First-principles data

formula  space group  case  theory  calculated electronic band gap [eV]  experiment
AgCs2PBr6  Fm-3m  -  GW (G₀W₀@r2SCAN)  1.4  -
Ba2GeSe4  Ama2  -  optB88-vdW  1.9  -
manganese diselenide  P63/mmc  on the lattice of VSe2  LDA  0.0  -
In3GaO6  R3  -  HISS  4.1  -
LiSb3O4Cl2  Amm2  +3% biaxial strain in the (100) plane  PBE0  3.6  -
SrZn2CdGa  I4mm  -  r2SCAN-L  0.0  -
Ag2PAsO6  P-1  -  TASK  2.0  -
NiPTe  P3m1  -  rVV10  0.0  -
Na2K2OSe  P4mm  -  HSE  2.8  -
Cu4BaAs2  Cmmm  +1.2% biaxial strain in the (100) plane  HSE  0.0  -
GaInN2  R3m  -  MS1  0.2  In0.5Ga0.5N (alloy, wurtzite, P63mc): band gap = 1.75 eV (film, 295 K, optical absorption)
Tl2KRbBrCl3  Pm  -  r²SCAN  3.9  -
Zn3Hg2MgTe6  P3m1  -  HSE  1.1  -
PbTl2ICl3  Cm  -  DD-RSH-CAM  4.3  -
CdScLaLi  F-43m  -  HSE03  0.0  -
AlInHf4  P-6m2  -  rev-vdW-DF2  0.0  -